{"formula": "Ti₂ZnN MAX phase", "case": "(0001)-plane biaxial strain: +1%", "xc": "r²SCAN", "volume per atom [Å^3/atom]": 13.2}
{"formula": "VCo", "sg": "Pm3̄m, no. 221", "xc": "PBEsol", "volume per atom [Å^3/atom]": 11.7}
{"formula": "CdHgS₂", "sg": "I4̄2d, no. 122", "xc": "r²SCAN", "volume per atom [Å^3/atom]": 25.7}
{"formula": "Mo2Rh", "sg": "Cmme", "xc": "PBEsol", "volume per atom [Å^3/atom]": 14.8}
{"formula": "CN", "sg": "Pnnm", "case": "+1.6% biaxial strain in the (010) plane", "xc": "MACE-MPA-0 (machine-learned potential)", "volume per atom [Å^3/atom]": 6.4}
{"formula": "Ta₄Pd", "sg": "I4/mmm, no. 139", "xc": "HSE06", "volume per atom [Å^3/atom]": 17.4}
{"formula": "L12 TiIr₃", "sg": "Pm3̄m, no. 221", "xc": "PBEsol", "volume per atom [Å^3/atom]": 14.1, "expt.": "volume 14.36 Å³/atom (diffraction)"}
{"formula": "KAgGa2S4", "sg": "I-42m", "xc": "LDA", "volume per atom [Å^3/atom]": 22.6}
{"formula": "half-Heusler MgPtSb", "case": "(110)-plane biaxial strain: +1%", "xc": "r2SCAN-L", "volume per atom [Å^3/atom]": 21.2}
{"formula": "BaSrO2", "sg": "Pmma", "xc": "PBEsol", "volume per atom [Å^3/atom]": 18.4}
{"formula": "Ta₃Te", "sg": "Pm3̄n, no. 223", "xc": "LDA", "volume per atom [Å^3/atom]": 17.5}
{"formula": "Ca₃SeC₃", "sg": "P6̄m2, no. 187", "case": "(0001)-plane biaxial strain: +2%", "xc": "r²SCAN", "volume per atom [Å^3/atom]": 19.8}